DFT results

- tetragonal MgIn2SnN4 in I-42m, #121: PET-OMat-S (machine-learned potential) cell volume per atom 15.2 Å³/atom
- tetragonal MgZnGeSe4 in I-4, #82: PBEsol calculated energy gap 1.42 eV
- trigonal Mg2EuAs2 in P-3m1, #164, -1.5% biaxial strain in the (0001) plane: PBEsol+D3(BJ)+U cell volume per atom 22.6 Å³/atom
- monoclinic YPb2SbO6 in C2/m, #12, +3% shear strain between [001] and [010]: HSE06 mean nearest-neighbour distance 2.121 Å, smallest first-neighbour distance of oxygen 1.971 Å, maximum first-shell bond length around oxygen 2.280 Å
- trigonal Al2BAs3 in P3m1, #156, +0.5% uniaxial strain along [0001]: N12 strain energy per atom 0.249 meV atom⁻¹, longitudinal stress in uniaxial tension (+) or compression (−) 0.901 GPa
- Si6CSn2Ge3 in C2, +0.8% biaxial strain in the (001) plane: SevenNet-0 (machine-learned potential) cell volume per atom 21.0 Å³/atom
- triclinic HgGaAlTeS2Se in P1, #1: PBEsol polycrystalline longitudinal sound velocity 3.495 km/s, transverse acoustic velocity v_T in polycrystalline form 1.955 km/s, Debye temperature (elastic) 220.7 K
- rhombohedral SrCaNBr in R-3m, #166: r²SCAN lattice parameter a 3.813 Å, unit cell dimension c 42.65 Å, density 4.112 g cm⁻³, mean nearest-neighbour distance 2.690 Å
- orthorhombic BaCaPbBi in Pmmm, #47: PBEsol+D3(BJ) near-Fermi-level density of states (DOS, window half-width ≈ 0.2 eV) 0.546 states/eV per atom, avg. Fermi velocity v_F 7.194 10⁵ m/s
- Hf3ZrC2N2 in P4/mmm: WC+SOC near-Fermi-level density of states (DOS, window half-width ≈ 0.2 eV) 0.223 states/eV per atom
- TiNbGaAl in Pmmm, +1% biaxial strain in the (100) plane: PET-OMat-S (machine-learned potential) cell volume per atom 16.4 Å³/atom
- Si in C2/m, +2% uniaxial strain along [100]: HSE12s calculated energy gap 0.85 eV [experiment: unstrained Si (diamond structure, Fd-3m): band gap = 1.1 eV (0 K)]
- monoclinic Y2SnTe4 in C2/m, #12: PBEsol directional harmonic mean hole mass ⟨1/m_h*⟩⁻¹ 0.452 m_0, polycrystalline shear modulus in the Voigt-Reuss-Hill approximation 16.42 GPa, E_Hill 42.16 GPa, polycrystalline Poisson's ratio ν (Hill average) 0.284, polycrystalline longitudinal sound velocity 3.117 km/s
- Cu2SnSiO6 in Pmm2: rVV10 (remark: not the ground state) formation enthalpy -1.49 eV atom⁻¹
- α-nickel(II) sulfide in P6_3/mmc, #194: HSE06 (remark: without LO-TO splitting) maximum zone-center phonon frequency (no LO-TO splitting) 281 cm-1 [experiment: NiS (R3m): highest zone-centre phonon = 370 cm⁻¹ (Raman)]
- orthorhombic SrCaAu2Zn in Imm2, #44, +2% uniaxial strain along [001]: AM05 lowest zone-center optical phonon frequency (negative if imaginary) 55.74 cm-1
- tetragonal K2AgNbO4 in I-4, #82: r²SCAN cell volume per atom 19.2 Å³/atom
- cubic MnRuPtAl in F-43m, #216: mBEEF cell volume per atom 13.6 Å³/atom
- BeAg2I3Br in Cm: r²SCAN formation enthalpy -0.66 eV atom⁻¹
- tetragonal Sc3Ru2Al in P4/mmm, #123: PBEsol lowest zone-center optical phonon frequency (negative if imaginary) 110.3 cm-1
- tetragonal NaMg2GaO4 in I-42m, #121: HSE06 density 3.443 g cm⁻³, mean nearest-neighbour distance 1.937 Å, lattice parameter a 4.836 Å, unit cell dimension c 8.467 Å, ⟨d⟩ from the Na site to its 4 NNs 2.250 Å
- orthorhombic B5N3PAs in Imm2, #44: PBEsol bulk modulus 250 GPa
- orthorhombic ordered AlP0.25As0.75 in Pmm2, #25, -3% uniaxial strain along [001]: PET-MAD-S 1.6 (machine-learned potential) strain energy per atom 4.566 meV atom⁻¹, longitudinal stress in uniaxial tension (+) or compression (−) -2.113 GPa
- tetragonal Be2GeTiP4 in I-4, #82: HSE06 formation enthalpy -0.36 eV atom⁻¹
- tetragonal YLuH4 in P4/mmm, #123, 1 + 1 superlattice: HISS+SOC calculated energy gap 0.00 eV
- orthorhombic GaAl2As2Sb in Imm2, #44: r²SCAN+D4 CBM effective mass 0.35 m_0
- monoclinic Ru2RhNi in P2/m, #10: SevenNet-l3i5 (machine-learned potential) polycrystalline shear modulus in the Voigt-Reuss-Hill approximation 75.83 GPa, E_Hill 206.7 GPa, polycrystalline Poisson's ratio ν (Hill average) 0.363, polycrystalline longitudinal sound velocity 5.598 km/s, transverse acoustic velocity v_T in polycrystalline form 2.595 km/s, Debye temperature (elastic) 366.3 K
- orthorhombic Ti8PbGe3 in Imm2, #44, at 7.5 GPa: r²SCAN (remark: without LO-TO splitting) maximum zone-center phonon frequency (no LO-TO splitting) 335 cm-1
- cubic Zn2TiO4 (zinc orthotitanate) in Fd-3m, #227: LDA cell volume per atom 10.3 Å³/atom [experiment: Zn2TiO4 (P4322): volume = 10.81 Å³/atom (diffraction)]
- ZnMoO4 in P2/c, +3% uniaxial strain along [001]: HSE06 maximum first-shell bond length around oxygen 2.176 Å, average lateral strain -1.167 %
- monoclinic Li2TlInI4 in P2/m, #10: MACE-MPA-0 (machine-learned potential) cell volume per atom 35.6 Å³/atom
- LaTeF in P4/nmm: PBEsol CBM effective mass 0.40 m_0